Calculated properties

Compound, Symmetry, Case, Method, Remark, Result, measured
MgCa₃AsSe₂Cl, "Immm, no. 71", -, r²SCAN, -, E_f -1.90 eV/atom, -
Ca5MgGe2O2, Imm2, -, HISS, doubtful: the cell and its end members may not have kept one structure, "energy of mixing ΔE_mix (reference states: Ca₃GeO and Mg₃GeO, both in space group Imma) 18.66 meV/atom", -
IrCaB, "P6̄m2, no. 187", -, GGA-PBEsol, -, "product of resistivity and electron mean free path in the ab plane 12.52 10⁻¹⁶ Ω m²; c-axis resistivity scaling figure of merit (ρ0λ) 29.76 10⁻¹⁶ Ω m²; Poisson's ratio νH in the Hill approximation 0.347; polycrystalline P-wave velocity 4.695 km s⁻¹; speed of sound (shear waves, polycrystal) 2.271 km s⁻¹; θD from the mean sound velocity 298.7 K", -
SnNiF₆, "R3̄, no. 148", -, PBEsol+SOC, -, total magnetic moment per atom 0.25 μ_B/atom, -
Al₃Fe₄, "I4/mmm, no. 139", "+4.5% [001] uniaxial strain, lateral dimensions fixed", PET-OMat-S (machine-learned potential), -, ΔE vs. the undeformed cell 11.53 meV/atom; uniaxial tensile stress (negative in compression) 6.199 GPa, -
niobium, "Fd3̄m, no. 227", -, PET-OMAD-S (machine-learned potential), -, average volume per atom 18.2 A^3/atom, Nb (Im-3m): volume = 17.98 Å³/atom (diffraction)
HgSrBaAs₂, "Cmc2₁, no. 36", -, HSE, -, effective mass of electrons 0.12 m0, -
Sc₄Ba₃O₉, "R3̄, no. 148", -, r²SCAN, -, mh* (harmonic average over directions) 1.248 m0, -